Simulation summary

compound, space group, system, observed, functional, remark, result
MgY2ScN, P4/mmm, -, -, PET-OMAD-S (machine-learned potential), -, lowest optical phonon at the zone centre (negative if imaginary) 127.4 cm⁻¹
Pt3CuAl2, P3m1, +3.6% biaxial strain parallel to (0001), -, LDA (VWN), -, density of states within about 0.2 eV of the Fermi level 0.512 states/eV per atom
MoSi2-type Ti2Pd, I4/mmm, -1.5% biaxial strain parallel to (110), -, r2SCAN meta-GGA, without LO-TO splitting, highest zone-center phonon frequency 327 cm⁻¹
Sr4SnSi2GeO12, P1, -, -, MACE-MPA-0 (machine-learned potential), -, formation energy -2.73 eV per atom
B4P2AsSb, Pmm2, -, -, r2SCAN meta-GGA, -, mean electron effective mass 0.30 electron masses
SrCd5, P6/mmm, -, -, SOGGA11, doubtful: it relaxed to a cell whose proportions differ from the given one's by over 8%; without LO-TO splitting, highest zone-center phonon frequency 122 cm⁻¹
LiCu2Si, Fm-3m, -, -, PET-OMat-S (machine-learned potential), -, formation energy -0.23 eV per atom
Ti2MoAu, P4/mmm, -, -, PET-OMAD-S (machine-learned potential), -, volume 15.8 Å³ per atom
Zr2TiNb6, Fmmm, -, -, r2SCAN+D3(BJ), -, volume 18.7 Å³ per atom
Au2In2SnSb, R3m, -, -, r2SCAN+SOC, -, formation energy -0.15 eV per atom
Ru3CuAl2, P4/mmm, -, -, GGA-PBEsol, -, volume 13.0 Å³ per atom
TiNbMg, Imm2, -, -, GGA-PBEsol, -, "density of states within about 0.2 eV of the Fermi level 0.652 states/eV per atom; mean Fermi velocity 3.640 10⁵ m/s; shear modulus (Hill average) 51.10 GPa; Young's modulus (Hill average) 131.0 GPa; Drude plasma energy (mean over directions) 3.847 eV; resistivity times mean free path, ρλ (mean over directions) 14.13 10⁻¹⁶ Ω m²"
BeZn3SeTe2S, Pmm2, -, -, HSE06 hybrid DFT, -, hole mass (harmonic mean over directions) 0.298 m_e; shear modulus (Hill average) 31.61 GPa; Young's modulus (Hill average) 80.60 GPa; highest zone-centre vibration of the computed cell 485.1 cm⁻¹; energy of mixing from BeZn3SeTe3 and BeZn3SeS3 in the Pmm2 structure 32.76 meV/atom; Poisson's ratio (Hill average) 0.275
Ta2HfC3, Immm, -, -, GGA-PBEsol, -, formation energy -0.82 eV per atom
cubic magnesium peroxide, -, -, -, DFT-LDA, -, Poisson's ratio (Hill average) 0.247; longitudinal speed of sound in a polycrystal 8.999 km/s; transverse speed of sound in a polycrystal 5.218 km/s; elastic Debye temperature 826.5 K
wurtzite aluminum phosphide, P63mc, -1% biaxial strain parallel to (0001), unstrained AlP (F-43m): band gap = 2.5 eV, DSH, -, computed band gap 2.83 eV